crystal  space group  functional  result  observed
Rb2(C6HO4Cl2)2(C6H2O4Cl2)·6H2O  P-1  r²SCAN+rVV10  V_zz(Rb) -3.24 ×10²¹ V/m²; η of the EFG at Rb 0.88; absolute value of the nuclear quadrupole coupling constant of rubidium 10.5 MHz; maximum rubidium nuclear quadrupole resonance (NQR) frequency 5.87 MHz  -
NpMg₃Rb₂F₁₂  R3̄m, No. 166  r²SCAN+U  magnetic moment 0.2 μB per atom  -
calcioaravaipaite (AlPbCa₂F₉)  -  r²SCAN+rVV10  cell volume per atom 13 A^3/atom  volume 13.34 Å³/atom (diffraction)
PaInLiCl₆  P3̄1c, No. 163  r²SCAN+rVV10 shifted to the HSE06 gap  long-wavelength index of refraction 1.76; high-frequency relative permittivity 3.10; index of refraction at 589 nm 1.79; zero-frequency electronic birefringence Δn(0) 0.005; optical birefringence at 589 nm 0.007; Abbe number (ν_d) 33  -